Computed values

DFT (PBEsol) gives NbCrMo (Imma) a longitudinal sound speed in the polycrystalline material of 5.863 km/s, a shear sound speed (polycrystalline) of 2.331 km/s and a Debye temperature (elastic) of 317.8 K.
DFT (PBEsol) predicts that WVSiGe3 (Amm2) has a cell volume per atom of 14.2 A^3/atom.
AM05 gives K3SbSe3 (R3m) (remark: doubtful: it includes the strain energy of another functional's geometry) a formation energy from the elements of -0.88 eV/atom.
HSE06+D3 gives AlGaO2Cl2 (Pmm2) a calculated E_g^dir of 6.105 eV.
DFT (PBEsol) gives BaSrInRh3O8 (R3m) a calculated E_gap of 1.22 eV.
HSE06 hybrid DFT gives Zr3Ni (P4/mmm) a cell volume per atom of 19.5 A^3/atom.
rVV10 predicts that Hg3As2Cl2 (P-1) has a formation energy from the elements of -0.33 eV/atom.
r2SCAN meta-GGA predicts that Ba3In2As2P2 (C2) has an effective mass of electrons of 0.26 mₑ.
DFT (PBEsol) gives OsPt5 (Cmmm) a formation energy from the elements of 0.08 eV/atom.
DFT (PBEsol) predicts that ZrTaSi (P4/nmm) has a cell volume per atom of 17.8 A^3/atom.
BEEF-vdW predicts that Mg3PCl3 (Pm-3m) has a calculated E_gap of 2.43 eV.
DFT (PBEsol) gives ZrAu2Al (Fm-3m) a B_0 of 153 GPa.
r2SCAN meta-GGA gives normal spinel Mg2TiO4 an orientation-averaged phonon thermal conductivity at 300 K of 29.22 W/mK and an orientation-averaged phonon thermal conductivity at 300 K for isotopically pure material of 29.93 W/mK.
SCAN0 predicts that cinnabar (HgS) (P3_221) (biaxially strained by +1.6% in the (11-20) plane) has a calculated E_g^dir of 3.261 eV. Experimentally, unstrained HgS (P3121) has a band gap of 2.0 eV (red form).
DFT (PBEsol) predicts that zincblende BeSe (biaxially strained by -0.5% in the (001) plane) has a mean clamped-ion dielectric constant of 6.129, an orientationally averaged refractive index in the long-wavelength limit of 2.476 and a birefringence (n_e − n_o) of 0.008. When unstrained BeSe (F-43m) is measured, the electronic permittivity is 6.1.
DFT (PBEsol) gives Ca2PdSe (R-3m) an effective mass of electrons of 0.09 mₑ.
DFT (PBEsol) predicts that LiSrP (P4/nmm) has a formation energy from the elements of -1.00 eV/atom.
r2SCAN meta-GGA gives NaKHgTe (F-43m) a reciprocal of the direction-averaged inverse hole effective mass of 0.470 mₑ.
DFT-LDA predicts that Li2Ga2Se3Te (C2) has a formation energy from the elements of -0.81 eV/atom.
DFT (PBEsol) predicts that K2AuAs (Cmcm) has a formation energy from the elements of -0.48 eV/atom.
DFT (PBEsol) predicts that Y2LuAlO (P4/mmm) (under an applied pressure of 5 GPa) (remark: without LO-TO splitting) has a maximum zone-center phonon frequency (no LO-TO splitting) of 480 cm⁻¹.
rVV10 predicts that SnC2N2Se2 (P-1) has a B_0 of 18 GPa.
r2SCAN meta-GGA gives TiTaSb (I4/mmm) (shear strain of +5.4% between the [001] and [110] directions) a mean nearest-neighbour distance of 2.819 angstrom, a smallest first-neighbour distance of tantalum of 2.853 angstrom and a longest Ta bond length in the first coordination shell of 3.042 angstrom.
DFT (PBEsol) gives CaCdBr2 (R-3m) (remark: without LO-TO splitting) a maximum zone-center phonon frequency (no LO-TO splitting) of 239 cm⁻¹.
DFT-LDA gives ordered Sn0.3Ge0.7 (R3m) a formation energy from the elements of 0.08 eV/atom.
HSE06 hybrid DFT gives ZrNbMoPd (F-43m) an elastic stiffness c44 of 68.02 GPa, a Poisson's ratio (Voigt–Reuss–Hill average) of 0.341, a longitudinal sound speed in the polycrystalline material of 5.471 km/s, a shear sound speed (polycrystalline) of 2.688 km/s and a Debye temperature (elastic) of 347.6 K.
SevenNet-l3i5 (machine-learned potential) gives Zn4SSeTe2 (P3m1) an elastic stiffness c44 of 17.13 GPa, a Poisson's ratio (Voigt–Reuss–Hill average) of 0.336, a longitudinal sound speed in the polycrystalline material of 3.831 km/s, a shear sound speed (polycrystalline) of 1.905 km/s and a Debye temperature (elastic) of 215.4 K.
DFT-LDA predicts that InGa3PSb3 (Pmm2) has a cell volume per atom of 26.9 A^3/atom.
HSE06 hybrid DFT predicts that Cu2MgSiO4 (C2/m) has a Debye temperature (elastic) of 591.0 K.
r2SCAN meta-GGA gives Ti4Pt4Pb3Si (Pmm2) a ρ_calc of 11.36 g cm⁻³, a mean nearest-neighbour distance of 2.588 angstrom, a cell length a of 4.343 angstrom, a lattice constant b of 8.802 angstrom, a lattice parameter c of 6.199 angstrom and an average distance from the Pb site to its 4 nearest neighbors of 2.739 angstrom.
DFT (PBEsol) gives ZrPt8 (I4/mmm) (at the lattice parameters of WPt8) (remark: without LO-TO splitting) a maximum zone-center phonon frequency (no LO-TO splitting) of 226 cm⁻¹.
HSE12s gives Mo3Co (Pm-3n) a calculated E_gap of 0.00 eV.